First-principles data

We ran GLLB-SC on tetragonal Ba3TiO5 (space group I4/mcm, no. 140) (biaxial ε∥ = +1%, (110) plane) (remark: doubtful) and found that its hole mass (harmonic mean over directions) is 1.297 m_e. We ran GGA-PBE on cubic Zr5SiN8 (space group F-43m, no. 216) and found that its hole mass (harmonic mean over directions) is 0.751 m_e, its shear modulus (Hill average) is 79.17 GPa, its Young's modulus (Hill average) is 210.9 GPa, its elastic constant C44 is 70.54 GPa and its transverse speed of sound in a polycrystal is 3.791 km/s. When triclinic Zr2HfTiO8 (space group P1, no. 1) is calculated with DFT-LDA, the hole mass (harmonic mean over directions) is 2.844 m_e. When trigonal GeNbAsO6 (space group P312, no. 149) is calculated with GGA-PBE, the hole mass (harmonic mean over directions) is 0.557 m_e. When orthorhombic Na4Au2SbAs (space group Amm2, no. 38) (biaxial ε∥ = -0.75%, (100) plane) is calculated with GGA-PBE, the hole mass (harmonic mean over directions) is 0.288 m_e, the energy relative to the unstrained cell is 0.588 meV/atom and the mean in-plane stress, positive in tension is -0.410 GPa. When tetragonal CaLaAlO4 (space group I4mm, no. 107) is calculated with GGA-PBEsol, the hole mass (harmonic mean over directions) is 1.410 m_e, the shear modulus (Hill average) is 91.53 GPa, the Young's modulus (Hill average) is 232.3 GPa, the elastic constant C11 is 281.2 GPa and the elastic constant C12 is 93.73 GPa. When orthorhombic ordered Mg0.25Cd0.75Se (space group Amm2, no. 38) (+1.5% strain applied along the [100] axis) is calculated with revPBE, the hole mass (harmonic mean over directions) is 0.282 m_e, the energy relative to the unstrained cell is 0.857 meV/atom and the uniaxial stress, positive in tension is 0.622 GPa. When 2H-WSe2 (space group P63/mmc) is calculated with rev-vdW-DF2, the hole mass (harmonic mean over directions) is 0.894 m_e. Measurements on WSe2 (1H monolayer, P63/mmc) find a hole mass of 0.4 m_e (monolayer, doped, scanning SET compressibility). When monoclinic SiGeP2O (space group P2_1, no. 4) is calculated with r²SCAN, the hole mass (harmonic mean over directions) is 0.763 m_e. When monoclinic W4SSe6Te (space group Cm, no. 8) is calculated with r²SCAN, the hole mass (harmonic mean over directions) is 0.884 m_e. When orthorhombic Rb2PtS2 (space group Immm, no. 71) (-3.6% [100] uniaxial strain, lateral dimensions fixed) is calculated with GGA-PBE, the hole mass (harmonic mean over directions) is 1.343 m_e, the energy relative to the unstrained cell is 13.44 meV/atom and the uniaxial stress, positive in tension is -4.393 GPa. When monoclinic ordered AlP0.75As0.25 (space group Cm, no. 8) is calculated with revPBE, the hole mass (harmonic mean over directions) is 0.329 m_e. When orthorhombic ordered Mg0.25Zn0.75O (space group Amm2, no. 38) is calculated with SCAN, the hole mass (harmonic mean over directions) is 0.713 m_e. When monoclinic ScInGaBN4 (space group P2/m, no. 10) is calculated with GGA-PBE, the hole mass (harmonic mean over directions) is 0.754 m_e. When tetragonal Pb3S2Se (space group I4/mmm, no. 139) is calculated with PW91, the hole mass (harmonic mean over directions) is 0.137 m_e. We ran DFT-LDA on orthorhombic ordered AlP0.25As0.75 (space group Pmm2, no. 25) (remark: doubtful) and found that its hole mass (harmonic mean over directions) is 0.290 m_e. When GaAl2B2As5 (space group Imm2) is calculated with DFT-LDA, the hole mass (harmonic mean over directions) is 0.236 m_e. We ran r²SCAN on monoclinic ordered Si0.5Ge2.5N4 (space group Pm, no. 6) (biaxial ε∥ = -1.5%, (001) plane) (remark: doubtful) and found that its hole mass (harmonic mean over directions) is 3.797 m_e. We ran GGA-PBE on monoclinic In2AlPAs2 (space group Cm, no. 8) (under an applied pressure of 2 GPa) and found that its hole mass (harmonic mean over directions) is 0.120 m_e. We ran PBE+D3 on Mg2CdCaSe4 (space group Cm) (remark: doubtful) and found that its hole mass (harmonic mean over directions) is 1.505 m_e. When Ba2CaMoO6 (space group Fm-3m) (+3% biaxial strain in the (001) plane, other dimensions held) is calculated with SCAN (remark: doubtful), the hole mass (harmonic mean over directions) is 1.919 m_e. When monoclinic HfSnS4 (space group Pc, no. 7) is calculated with GGA-PBEsol (remark: doubtful: the gap is so narrow that the bands may be inverted), the hole mass (harmonic mean over directions) is 0.542 m_e. We ran GGA-PBEsol on LiSbO2 (space group C2/c) and found that its hole mass (harmonic mean over directions) is 0.937 m_e. We ran optB88-vdW on rhombohedral Mg5Zn2O7 (space group R-3m, no. 166) (-1.5% strain applied along the [11-20] axis) and found that its hole mass (harmonic mean over directions) is 1.125 m_e.